DFT results

1. HfZr(11-20) surface [P-6m2], 6.4 Å thick film: DFT-PBE surface energy σ 1.76 J/m2
2. BeCo2Si [Fm-3m], (110) surface, 3.8 Å film: DFT-PBEsol electron work function 5.01 eV
3. PbCdBr4 [P2/m], atomically thin sheet, number of layers: 1: MACE-MPA-0 (machine-learned potential) (remark: doubtful: it includes the strain energy of another functional's geometry) enthalpy of formation -1.06 eV atom⁻¹
4. AgO4I [I-42m], selenium substitutional on iodine, 1 out of 4: SevenNet-l3i5+D3(BJ) (machine-learned potential) substitution energy -1.34 eV
5. W2S3Se [P3m1]: DFT-PBEsol calculated maximum bandgap in the neighbourhood of the Fermi energy 0.594 eV, calculated electronic gap between occupied and empty levels 0.594 eV
6. Cs2SnI6(111) surface [Fm-3m], 20.9 Å thick film: DFT-PBE calculated band gap 0.40 eV
7. Cd2SSe [P3m1], neutral selenium vacancy defect (site 3 of 3), pure-element reservoirs, 36-atom supercell: PET-MAD-S 1.6 (machine-learned potential) formation energy E_f 3.03 eV
8. NaCl-type NaH(001) surface, 7.2 Å thick film: DFT (r2SCAN) E_vac − E_CBM 0.60 eV
9. chalcopyrite-type ZnGeP2(110) surface, 5.8 Å thick film: DFT-PBE surface energy σ 0.76 J/m2
10. PtCrSb2, (10-10)-cut slab, approx. thickness 7 Å, Bi instead of the outermost Sb: DFT (LDA) density of states N(E) averaged over approximately EF ± 0.2 eV 0.559 states/eV per atom, spin polarisation of the electronic states near the Fermi level 22.18 %, largest atomic spin magnetic moment 2.899 μ_B
11. AlGa5Se6, atomically thin sheet: DFT-PBE mean nearest-neighbour distance 2.477 Å, thickness d from the bottommost to the topmost atom 4.848 Å, lattice constant a 6.603 Å, average distance between Ga and its 4 nearest neighbours 2.501 Å, average distance between Al and its 4 nearest neighbours 2.470 Å
12. Mo2SeTe3 [P3m1], neutral tellurium vacancy defect (site 3 of 3), 24-atom supercell: r2SCAN+rVV10 average outward displacement of the defect's nearest neighbors -0.040 Å, largest host-atom relaxation distance 0.058 Å
13. HgZnSe2 [P3m1], (11-20) surface, 4.1 Å film: DFT-PBEsol E_vac − E_CBM 3.82 eV
14. AgPS3 [C2/m]: HSE06@PBE calculated band gap 2.49 eV
15. zinc blende AlN: DFT-PBEsol volume per atom 10.5 Å^3/atom; vs experiment: AlN (P63mc): volume = 10.43 Å³/atom (diffraction)
16. BaSrCl4 [P4/mmm], cesium substitutional on barium, 12.5% Cs doping: DFT-PBEsol lattice constant a 5.000 Å, length of lattice vector c 7.184 Å, avg. dopant–NN distance (8 neighbors) 3.306 Å, relative variation of the volume per atom 1.242 %
17. Co(111) surface [Fd-3m], 5.6 Å thick film: DFT-PBE net magnetization 1.76 μB/atom
18. zinc blende GaSb(110) surface, 11.0 Å thick film: hybrid DFT (HSE06) E_vac − E_CBM 3.75 eV; vs experiment: electron affinity = 4.06 eV (single crystal, (110) face, photoelectric threshold minus gap)
19. CSi2 [C2/m]: DFT-PBE lattice constant a 11.28 Å, lattice constant b 3.233 Å, length of lattice vector c 4.891 Å, volumetric mass density 2.817 g/cm^3, mean nearest-neighbour distance 1.818 Å, conventional unit-cell parameter β 115.7 degrees
20. PtPd2Ni3Si3(010) surface [Amm2], 10.6 Å thick film: DFT-PBEsol (remark: doubtful: it includes the strain energy of another functional's geometry) surface energy σ 2.14 J/m2
21. WMo3Se8 [Pmm2], neutral interstitial tungsten, 24-atom supercell: PBE+D3(BJ) largest host-atom relaxation distance 1.043 Å
22. Cr2TiS4(001) surface [C2/m], 5.3 Å thick film: MACE-MPA-0 (machine-learned potential) surface energy σ 0.29 J/m2
23. MoSi2-type Ti2Zn(110) surface, 10.6 Å thick film: DFT-PBE surface energy σ 1.86 J/m2
24. cubic SnO2(001) surface [Pa-3], 10.2 Å thick film: MACE-MPA-0 (machine-learned potential) surface energy σ 1.36 J/m2